[r²SCAN] Ga3N2P (space group P3m1), +2.4% biaxial strain in the (0001) plane: atomic volume = 14.6 Å3/atom
[WC] cubic BaTiO3 (space group Pm-3m), +1.5% uniaxial strain along [110]: electron effective mass m* = 0.56 m₀; vs observed: unstrained BaTiO3 (phase not stated): electron mass 10 m_e (smallest effective mass, slightly oxygen-deficient)
[r²SCAN] indium(II) sulfide, atomically thin sheet, -0.5% biaxial strain in its plane: EA = 3.60 eV
[GGA-PBE] Al2AsSb (space group R3m, #160), +0.8% biaxial strain in the (0001) plane: electron effective mass m* = 0.08 m₀
[GGA-PBE] SrBi intermetallic (space group Cmcm, #63): density of states within about 0.2 eV of the Fermi energy = 0.745 states/eV per atom, ⟨vF⟩ = 4.188 10⁵ m/s
[GGA-PBE] sodium palladium carbide (Na2PdC2) (space group P-3m1, #164), +1% biaxial strain in the (0001) plane: atomic volume = 18.8 Å3/atom
[GGA-PBE] rutile-type ZrO2 (space group P42/mnm), +1.2% biaxial strain in the (100) plane (remark: without LO-TO splitting): highest optical phonon frequency at Γ = 741 cm⁻¹; vs observed: unstrained ZrO2 (monoclinic, P21/c): highest zone-centre phonon 757 cm⁻¹ (highest Raman-active mode, Raman spectroscopy)
[GGA-PBEsol] yttrium hafnium copper silicide (YHfCu2Si4) (space group P4mm, #99): density of states within about 0.2 eV of the Fermi energy = 0.431 states/eV per atom
[EAM (force field)] FeCo2Ni intermetallic (space group Cmmm, #65), -1.5% biaxial strain in the (001) plane, other dimensions held: elastic strain energy = 6.026 meV atom⁻¹, mean in-plane stress σ∥ (positive = tensile) = -6.233 GPa
[PET-MAD-S 1.6 (machine-learned potential)] mercury zinc sulfide (HgZnS2) (space group P63mc, #186): bulk elastic modulus = 63 GPa
[HSE06@PBE] wurtzite AlN (space group P63mc): computed band-gap energy = 5.54 eV; vs observed: band gap 6.2 eV (adamantine, 300 K)
[r²SCAN] Ta2Nb2V3N7 (space group C2/m), -1.2% biaxial strain in the (001) plane: lattice constant a = 13.06 Å, b lattice parameter = 3.002 Å, lattice parameter c = 7.611 Å, volumetric mass density = 9.584 g/cm^3, average nearest-neighbor distance = 2.051 Å, minimum distance from N to its nearest neighbors = 1.977 Å
[PBE+D3(BJ)] InGaSSe (space group Pm): electron effective mass m* = 0.12 m₀
[GGA-PBEsol] PdPtNi6 (space group Pmm2): density of states within about 0.2 eV of the Fermi energy = 1.818 states/eV per atom, spin polarisation near the Fermi level = -78.73 %, maximum atom-resolved spin moment = 0.743 μ_B
[GGA-PBEsol] PtNiAl2 intermetallic (space group P21, #4) (remark: doubtful): density of states within about 0.2 eV of the Fermi energy = 0.222 states/eV per atom
[rVV10] CsCl-type ScRu: atomic volume = 16.7 Å3/atom; vs observed: volume 16.43 Å³/atom (diffraction)
[r²SCAN] TiMo7 intermetallic (space group C2/m, #12): atomic volume = 15.7 Å3/atom
[RPBE] titanium chromium nitride (TiCrN2) (space group P3m1, #156) (remark: doubtful: it includes the strain energy of another functional's geometry): relative energy vs. P-3m1 ordering = -14.53 meV atom⁻¹
[GGA-PBEsol] Mn5HgSe2Te4 (space group P3m1, #156): formation energy per atom = 0.03 eV per atom
[B3LYP] Cd2TeS (space group Cm, #8): computed band-gap energy = 1.96 eV
[GW (G₀W₀@PBE)] zinc-blende InP (space group F-43m), -1% biaxial strain in the (001) plane: computed minimum direct energy gap = 0.916 eV; vs observed: unstrained InP (zincblende, F-43m): band gap 1.34 eV (300 K, direct)
[PBE+rVV10L] Ir2GeSi (space group P21), -0.75% biaxial strain in the (001) plane: computed band-gap energy = 0.00 eV
[GGA-PBE] TiTe2, sheet: work function φ = 4.85 eV
[PET-OMat-S (machine-learned potential)] potassium sodium germanide (KNaGe7) (space group P3m1, #156): atomic volume = 22.6 Å3/atom
[GGA-PBE] MoPt2Ni2Si4 (space group P3m1): formation energy per atom = -0.15 eV per atom
[GGA-PBEsol] yttrium aluminum nitride (YAlN2) (space group P3m1, #156): lowest optical-branch frequency at the BZ center (negative for an imaginary mode) = 59.07 cm⁻¹
[MACE-MPA-0 (machine-learned potential)] α-calcium difluoride, +1% uniaxial strain along [001] (remark: without LO-TO splitting): highest optical phonon frequency at Γ = 289 cm⁻¹; vs observed: unstrained CaF2 (fluorite, Fm-3m): highest zone-centre phonon 323 cm⁻¹ (single crystal, 300 K, Raman spectroscopy)
[PET-MAD-S 1.6 (machine-learned potential)] Cd5HgSe2Te4 (space group P3m1): formation energy per atom = -0.56 eV per atom
[GGA-PBEsol] tin(II) selenide, atomically thin sheet (remark: doubtful: the k-points may have missed a band edge, or a crossing of bands): ionization energy = 4.17 eV
[MACE-MPA-0 (machine-learned potential)] Cu2NiSn (space group Pm): shear modulus (VRH average) = 43.82 GPa, Hill Young's modulus EH = 117.8 GPa, Poisson's ratio (Hill) = 0.344, longitudinal acoustic velocity (polycrystalline average) = 4.489 km s⁻¹, isotropic aggregate VS = 2.190 km s⁻¹, ΘD (elastic) = 305.1 K
[GGA-PBE] lead titanium tin oxide (Pb2TiSnO6) (space group P4/mmm, #123), at 5 GPa: atomic volume = 12.9 Å3/atom
[PET-MAD-S 1.6 (machine-learned potential)] tungsten trisulphide (space group P6/mmm, #191): shear modulus (VRH average) = 39.68 GPa, Hill Young's modulus EH = 102.9 GPa, second-order elastic constant C11 = 167.4 GPa, second-order elastic constant C12 = 44.65 GPa, second-order elastic constant C13 = 34.65 GPa, second-order elastic constant C33 = 196.7 GPa